Calculated properties

Ag2InAlSe4 (I-4, tetragonal) | r2SCAN+rVV10 | κL along the highest-κ direction at 300 K (r2SCAN, BTE) 0.53 W/m-K
YMoO3 (Pnma, orthorhombic) | r2SCAN | bulk modulus B 191 GPa
(001)-oriented Sm2Ir2Cu surface (Immm, orthorhombic) | r2SCAN | work function Φ 2.3 eV
Zn2SiS4 (I-4, tetragonal) | r2SCANh | ΔEf -0.9 eV atom⁻¹
MgMnTe2 (P-4m2, tetragonal) | derived from displacements and Berry phases for the dielectric response (r2SCAN) | lowest IR-active phonon frequency 182 1/cm
Na5Nd4Si4O16F (I-4) | r2SCAN+rVV10 | bulk modulus B 104 GPa
Mg4VO5 (C2/m, monoclinic) | r2SCAN+U | volume 9 Å³/atom
Cr2O(PO4) (Pnma, orthorhombic) | r2SCAN+U | volume 11 Å³/atom
RhO2 (Pa-3) | r2SCAN | maximum magnetic moment on an individual atom 0.34 Bohr magnetons | saturation magnetisation μ_0M_s 0.33 T | Fermi-level spin polarization magnitude 29 % | lowest energy among non-FM spin configurations, referenced to FM 30 meV per magnetic atom
Ag2GaBS4 (I-4, tetragonal), temperature: 600, bands: hse06, carriers: electrons, doping: 19 | AMSET without the carriers' screening of phonons (r2SCAN's bands fitted to HSE06's, with spin-orbit coupling) | AMSET thermopower at n = 10¹⁹ cm⁻³ and T = 600 K -203 μV K⁻¹ | AMSET power factor at 600 K and optimal electron doping 4.5 μW/(cm K²) | (S²σ)_max along the best-performing axis (n-type, T = 600 K, AMSET) 4.6 μW/(cm K²) | best-to-worst-axis S²σ ratio at 600 K from AMSET, at the electron concentration that maximizes the best-axis S²σ 1.0 | maximum n-type thermoelectric figure of merit at 600 K for an assumed κL 0.23
Li2TiTeO6 (Pnn2, orthorhombic) | HSE06 | computed electronic band gap 4.3 eV; vs measured: band gap = 3.67 eV
Ca2Mn(OH)6 (P2_1/c, monoclinic) | r2SCAN+U | ΔEf -1.9 eV atom⁻¹
Ta2N (P-3m1, trigonal) | r2SCAN | electrical resistivity at 300 K 18 uOhm cm; vs measured: Ta2N (hexagonal, P63/mmc): resistivity = 263 μΩ cm
Co3Zn5 (Cmmm, orthorhombic) | r2SCAN | total magnetic moment per atom 0.6 μ_B/atom
Mn3(AsO4)2 (I-4), temperature: 300 | Boltzmann equation in PET-OMat, on a structure that the potential relaxed and DFT didn't (remark: without scattering by spins) | mean LTC at 300 K (phonon Boltzmann equation, machine-learned force field) 1.57 W/m-K | κph at 300 K along the most thermally conductive direction, from the BTE using a machine learning potential (MLP) 1.80 W/m-K | phonon thermal conductivity κph in the direction where it is lowest, from the Boltzmann equation with an ML potential at 300 K 1.11 W/m-K | κph anisotropy ratio (max/min, 300 K, MLFF + BTE) 1.61 | MLIP-BTE average κ_lat at 300 K with no isotope scattering 1.57 W/m-K | phonon thermal conductivity along a at 300 K from the BTE with MLIP force constants 1.80 W/m-K
zircon-type GdVO4 | r2SCAN+U | bulk modulus B 134 GPa; vs measured: bulk modulus = 114.6 GPa (powder, ultrasonic measurements)